Simulation summary

With PBEsol, we obtain for B2 YRh a polycrystalline shear modulus in the Voigt-Reuss-Hill approximation of 37.29 GPa, an E_Hill of 101.5 GPa, an elastic stiffness coefficient c11 of 165.2 GPa, an elastic stiffness coefficient c12 of 99.70 GPa, an elastic stiffness coefficient c44 of 40.65 GPa and a Poisson's ratio (Voigt–Reuss–Hill average) of 0.361. With PBE+D3, we obtain for SiCO4 in C2221, no. 20 (under uniaxial strain of -3.6% in the [001] direction, other dimensions fixed) a m_h* (harmonic average over directions) of 1.880 m_e. Calculations on Mg3HgTe4 in R3m, no. 160 with r2SCAN+rVV10 (remark: doubtful: it includes the strain energy of another functional's geometry) yield a formation energy from the elements of -0.80 eV per atom. With PBEsol, we obtain for GaAlN2 in Pmc21, no. 26 a static dielectric constant κ of 9.5. Calculations on Pb2TiZrO6 in Amm2 with optB86b-vdW (remark: doubtful) yield an electron band mass of 1.00 m_e. Calculations on Mn2AlNbS6 in R3 with PET-OMat-S (machine-learned potential) yield a lowest Γ-point phonon frequency excluding acoustic modes (imaginary reported as negative) of 50.23 cm-1. Calculations on BaSrTi2O6 in P4mm with PBEsol yield a volume of 12.3 Å³/atom. Calculations on zircon-type scandium orthophosphate (+0.75% strain applied along the [110] axis) with r2SCAN yield a theoretical smallest direct gap of 5.532 eV. Calculations on Ga5AlN6 in Cm (+4.5% biaxial strain in the (100) plane) with r2SCAN yield a m_h* (harmonic average over directions) of 0.425 m_e. With PET-MAD-S 1.6 (machine-learned potential), we obtain for AlW3Mo4 in P2, no. 3 (+3.6% shear deformation between [010] and [100]) an energy relative to the unstrained structure of 6.359 meV per atom and a shearing stress (τ) of 3.650 GPa. Calculations on baddeleyite-type titania in P21/c, no. 14 with WC yield a theoretical smallest direct gap of 2.285 eV. In the lab, TiO2 (anatase, I41/amd) shows a smallest direct gap of 3.98 eV (experiment quoted from earlier work). Calculations on Eu3Co3Zn in Cmcm, no. 63 with PBE+U yield a magnetic moment of 2.71 μB per atom. Calculations on BeCd4Zn3Te8 in Pm, no. 6 (under biaxial strain of +2% in the (100) plane) with r2SCAN yield an electron band mass of 0.13 m_e. With PET-MAD-S 1.6 (machine-learned potential), we obtain for tungstic oxide in Pm-3m, no. 221 (using the ReO3 cell parameters) a polycrystalline shear modulus in the Voigt-Reuss-Hill approximation of 127.2 GPa, an E_Hill of 330.3 GPa, an elastic stiffness coefficient c11 of 696.5 GPa, an elastic stiffness coefficient c12 of 61.33 GPa, an elastic stiffness coefficient c44 of 61.33 GPa and a Poisson's ratio (Voigt–Reuss–Hill average) of 0.298. With PBE, we obtain for Sc2InN3 in P-3m1, no. 164 a formation energy from the elements of -1.14 eV per atom. With PBEsol, we obtain for Hf2Cd in I4/mmm, no. 139 a volume of 20.9 Å³/atom. With revPBE, we obtain for Ca3Ce3Sn2 in Pmmm an electronic density of states near the Fermi level (within about 0.2 eV) of 2.499 states/eV per atom, a spin polarization ratio near the Fermi energy of 58.27 % and a largest local magnetic moment (spin contribution) of 0.858 μ_B. Calculations on a two-dimensional structure of germanium monosulfide with LDA yield an ionization potential of 5.51 eV. Calculations on Al3GaSb4 in P-43m, no. 215 (at 1.5 GPa) with PBE yield a lattice parameter along the a axis of 6.168 Å, a mass per unit volume of 4.513 g cm⁻³, an average distance from each atom to its closest neighbor of 2.670 Å, a smallest first-neighbour distance of antimony of 2.670 Å, a longest center-to-vertex distance in the Sb coordination polyhedron of 2.671 Å and a relative volume change of -2.858 %. With r2SCAN, we obtain for PtHg2 in P4/mmm, no. 123 (-1.5% strain applied along the [110] axis) (remark: doubtful) a mean Fermi speed of 9.522 10⁵ m/s. Calculations on vacancy-ordered double perovskite Cs2SnBr6 in Fm-3m with PBEsol yield a theoretical smallest direct gap of 1.272 eV. With r2SCAN, we obtain for bismuth trioxide in R-3c, no. 167 an electron band mass of 0.71 m_e. With PW91, we obtain for MnHgSSe in R3m, no. 160 (remark: not the ground state) a volume of 25.8 Å³/atom. With PBEsol, we obtain for YLuO3 in R3c, no. 161 (+0.75% strain applied along the [11-20] axis) an average strain perpendicular to the loading direction of -0.262 %. With PBE, we obtain for ScSbTe3 in Cc, no. 9 an electron band mass of 0.61 m_e. With PBE+D3(BJ), we obtain for InGe2TaTe8 in Cm, no. 8 (-0.75% strain applied along the [010] axis) a longest center-to-vertex distance in the In coordination polyhedron of 2.989 Å and an average strain perpendicular to the loading direction of 0.197 %. Calculations on Al3P2As in P3m1, no. 156 with LDA yield a static dielectric constant κ of 10.8. With PBEsol, we obtain for 4H-silicon carbide (at 8 GPa) a lowest Γ-point phonon frequency excluding acoustic modes (imaginary reported as negative) of 188.1 cm-1 and an average ε_∞ of 7.128. When SiC (4-layer polytype, P63mc) at ambient pressure is measured, the electronic permittivity is 6.56 (in the basal plane, long-wavelength limit of Cauchy fit to measured indices). With MS2, we obtain for Na3Cl2I in P-3m1, no. 164 (under biaxial strain of +2.4% in the (0001) plane) a theoretical smallest direct gap of 3.719 eV. With SevenNet-0 (machine-learned potential), we obtain for SnSi2O6 in C2, no. 5 a formation energy from the elements of -2.34 eV per atom. With PBEsol, we obtain for CdZnMn4O8 in F222, no. 22 ((001) biaxial strain, ε_∥ = +3%, ε_⊥ = 0) a magnetic moment of 0.00 μB per atom. With HSEsol, we obtain for cupric fluoride in Pbca, no. 61 (-1% strain applied along the [100] axis) a theoretical electronic band gap of 4.76 eV.